trigonal Mg1 N2 Sn1 (space group P3m1, #156)
functional: DFT-PBEsol
lowest Γ-point phonon frequency excluding acoustic modes (imaginary reported as negative): 125.8 cm^-1

cubic Li3 Sb1 (space group Fm-3m, #225), -2.4% biaxial strain in the (111) plane
functional: DFT-PBE
cell parameter a: 6.448 angstrom
ρ: 3.534 g/cc
average nearest-neighbour interatomic distance: 2.776 angstrom
shortest Li–X distance (X in the first shell): 2.775 angstrom
longest Li bond length in the first coordination shell: 2.841 angstrom
lattice strain perpendicular to the (111) planes: 0.072 %
observed: unstrained Li3 Sb1 (β, BiF3 type, Fm-3m): a = 6.572 Å (low-temperature phase, below 923 K); unstrained Li3 Sb1 (β, Fm-3m): density = 3.29 g/cm³

trigonal Al1 Cu2 Ga1 O4 (space group P-3m1, #164)
functional: PBE0
computed E_g: 3.62 eV
observed: CuAl0.5Ga0.5O2 (alloy, R-3m): band gap = 2.84 eV (optical absorption)

beta-Si3N4 (space group P6_3/m, #176), started as P63/m
functional: non-SCC DFTB (tight binding)
bulk elastic modulus: 315 GPa
observed: bulk modulus = 270 GPa (equation of state)

monoclinic Ag1 F9 Fe2 Sn1 (space group C2/c, #15)
functional: PBE+U
mean atomic volume: 14.3 Å^3/atom

cubic F6 O4 Pb1 Zr3 (space group Fm-3m, #225), at 16 GPa
functional: DFT (r2SCAN)
mean atomic volume: 10.8 Å^3/atom

cubic Cd1 Li2 Pd1 (space group Fm-3m, #225)
functional: PET-OMat-S (machine-learned potential)
mean atomic volume: 15.4 Å^3/atom

GaAlAsSb (space group Pmm2)
functional: DFT-PBEsol
remark: without LO-TO splitting
highest Γ-point phonon frequency: 343 cm^-1